Simulation summary

With DFT-LDA, we obtain for GeSiCSn [Pmm2] (at 8 GPa) a calculated band gap of 0.00 eV. Calculations on GaCaGeH [P3m1] with GW (G₀W₀@LDA) yield a calculated band gap of 0.86 eV. With PBE+D3, we obtain for rock-salt LaN a calculated band gap of 0.00 eV. Calculations on TiS [R-3m] with r2SCAN meta-GGA yield a calculated band gap of 0.00 eV. Calculations on ordered Hf$_{0.5}$Zr$_{0.5}$WO$_4$ [P2/m] with GGA-PBE yield a calculated band gap of 0.00 eV. With GW (G₀W₀@PBEsol), we obtain for Ga$_2$AlN$_3$ [P-3m1] a calculated band gap of 2.48 eV. Experimentally, Ga2AlN3 (alloy, P63mc) has a band gap of 4.09 eV (film, photoluminescence peak). Calculations on WTaCN [Pmm2] (+3% [001] uniaxial strain, lateral dimensions fixed) with r2SCAN meta-GGA yield a calculated band gap of 0.00 eV. Calculations on PtHfSe$_4$ [P2/m] (+2.4% biaxial strain parallel to (100)) with HSE06 hybrid DFT yield a calculated band gap of 0.50 eV.